Calculated properties

SrAl₄ (space group I4/mmm), uniaxially strained by +3% along [001]
functional: PET-MAD-S 1.6 (machine-learned potential)
volume: 22 Å³ per atom

ordered Al₀.₃₇₅Ga₀.₆₂₅N (space group Pmm2)
functional: DFT (LDA)
volume: 10 Å³ per atom

ordered Na₁.₅Li₀.₅ZnS₂ (space group Imm2), uniaxially strained by +2.4% along [100]
functional: DFT-r2SCAN
volume: 20 Å³ per atom

HfMn (space group P6̄m2)
functional: DFT-PBE
remark: not the ground state
volume: 18 Å³ per atom

YAl2Cu3O6 (space group C2/m)
functional: PBE+U
volume: 12 Å³ per atom

Pb₂BiNbO₆ (space group Pmm2)
functional: rev-vdW-DF2
volume: 17 Å³ per atom

cubic BAs (space group F-43m)
functional: DFT-PBE
volume: 14 Å³ per atom
experiment: volume = 13.63 Å³/atom (diffraction)

t-Se
functional: DFT (LDA)
volume: 23 Å³ per atom
experiment: volume = 26.10 Å³/atom (diffraction)